Computed values

In experiments on Fe3O4 (Fd-3m), the highest zone-centre phonon is 664.9 cm⁻¹ (inverse spinel, A1g Raman mode, Raman spectroscopy). r2SCAN+U gives magnetite (ferrosoferric oxide) (remark: without LO-TO splitting) a highest phonon wavenumber at q = 0 (without LO–TO splitting) of 680 cm^-1.
When ZnS (F-43m) is measured, the highest zone-centre phonon is 277 cm⁻¹ (Raman scattering at room temperature). r2SCAN0 gives zinc blende ZnS (F4̄3m) (remark: without LO-TO splitting) a highest phonon wavenumber at q = 0 (without LO–TO splitting) of 279 cm^-1.